orthorhombic CuGeO3
functional: r2SCAN+U+rVV10
mean atomic volume: 12 Å3/atom
expt.: volume = 11.98 Å³/atom (diffraction)

Ga2PSe (P42/m)
functional: r2SCAN+rVV10
mean atomic volume: 24 Å3/atom

Co3Ge (P63/mmc)
functional: r2SCAN meta-GGA
mean atomic volume: 11 Å3/atom

Zr3Ti2MoN (Fd-3m)
functional: r2SCAN meta-GGA
mean atomic volume: 17 Å3/atom

As4Cs3P3 (No. 146)
functional: r2SCAN+rVV10
mean atomic volume: 37 Å3/atom

Cr2O3 (C2/m)
functional: r2SCAN+U
mean atomic volume: 10 Å3/atom
expt.: Cr2O3 (R-3c): volume = 9.66 Å³/atom (diffraction)

Ra4Sn (No. 125)
functional: r2SCAN meta-GGA
mean atomic volume: 63 Å3/atom

CaCo2NiO6 (No. 162)
functional: r2SCAN+rVV10
mean atomic volume: 11 Å3/atom

AlCLi (No. 216)
functional: r2SCAN meta-GGA
mean atomic volume: 10 Å3/atom

GaLuO3 (No. 148)
functional: r2SCAN meta-GGA
mean atomic volume: 12 Å3/atom

Sr2TiWN4 (P4mm)
functional: r2SCAN meta-GGA
mean atomic volume: 15 Å3/atom

Pd6ScZr (No. 194)
functional: r2SCAN meta-GGA
mean atomic volume: 16 Å3/atom

C3CrSc2 (No. 194)
functional: DFT (PBEsol)
mean atomic volume: 11 Å3/atom
expt.: C3CrSc2 (Pbam): volume = 11.17 Å³/atom (diffraction)

Ba2CsO8TlV2 (No. 4)
functional: r2SCAN meta-GGA
mean atomic volume: 18 Å3/atom

Fe2Ga (P-3m1)
functional: r2SCAN meta-GGA
mean atomic volume: 12 Å3/atom

CsLiBe2I4Cl2 (P1)
functional: r2SCAN+rVV10
mean atomic volume: 32 Å3/atom

BeGa2SnO6 (Pnma)
functional: HSE06 hybrid DFT
mean atomic volume: 10 Å3/atom

CaIrPSi2 (No. 107)
functional: DFT (PBEsol)
mean atomic volume: 17 Å3/atom

I2NbO (No. 5)
functional: r2SCAN+D4
mean atomic volume: 28 Å3/atom

LaTe (P63/mmc)
functional: r2SCAN+rVV10
mean atomic volume: 35 Å3/atom
expt.: LaTe (Fm-3m): volume = 33.32 Å³/atom (diffraction)

MnCuAs (Pnma)
functional: r2SCAN meta-GGA
mean atomic volume: 15 Å3/atom

TaW2 (No. 131)
functional: r2SCAN meta-GGA
mean atomic volume: 17 Å3/atom

BMo2 (No. 87)
functional: r2SCAN meta-GGA
mean atomic volume: 12 Å3/atom
expt.: BMo2 (I4/mcm): volume = 12.15 Å³/atom (diffraction)

Al2KNaTe4 (No. 124)
functional: r2SCAN meta-GGA
mean atomic volume: 31 Å3/atom